DFT results

TaSnS4 in Cmmm by PW91 -> density of states within about 0.2 eV of the Fermi level 0.320 states/eV per atom
ordered Hf0.75Zr0.25O2 in P-4m2, biaxial ε∥ = -1%, (100) plane by r²SCAN -> energy relative to the unstrained cell 2.429 meV/atom, mean in-plane stress, positive in tension -3.261 GPa
rock-salt NaF in Fm-3m by GW (G0W0 from PBE) -> theoretical band gap 10.64 eV [measured: optical gap 10.6 eV (lowest absorption peak)]
BaAl2HfO6 in R32, 6 GPa by PBEsol -> lattice constant a 5.277 Å, lattice constant c 12.89 Å, density 7.465 g/cm³, mean distance to the nearest neighbour 1.969 Å, mean distance from the Al site to its 6 nearest neighbours 1.915 Å
Na3LiZn2S4 in Imm2, under uniaxial strain of +0.8% in the [100] direction by MACE-MPA-0 (machine-learned potential) -> energy relative to the unstrained cell 0.300 meV/atom, uniaxial stress, positive in tension 0.563 GPa
InGaAlP3 in Pmm2 by PBEsol -> mean electron mass 0.25 electron masses
PbTiO3 in Pm-3m, keeping the PbZrO3 lattice by B3PW91 -> theoretical smallest direct gap 3.098 eV
NbN in Fm-3m by PBEsol -> energy of formation -1.20 eV per atom [measured: NbN (phase not stated): formation enthalpy -246.7 kJ/mol (298 K)]
Sr2CrTiO6 in Fm-3m by r²SCAN -> density 5.326 g/cm³, mean distance to the nearest neighbour 2.083 Å, lattice constant a 7.735 Å, mean distance from the Ti site to its 6 nearest neighbours 1.952 Å
Zn2PBr in R-3m by PBE -> density of states within about 0.2 eV of the Fermi level 0.173 states/eV per atom, mean Fermi velocity 6.328 10⁵ m/s
SrCu2Ga in R-3m, under uniaxial strain of +1% in the [0001] direction by r²SCAN -> mean transverse strain -0.069 %
CdI2-type RhTe2 by rev-vdW-DF2 -> resistivity times mean free path, ρλ (in the basal plane) 10.64 10⁻¹⁶ Ω m², resistivity times mean free path, ρλ (along c) 19.17 10⁻¹⁶ Ω m²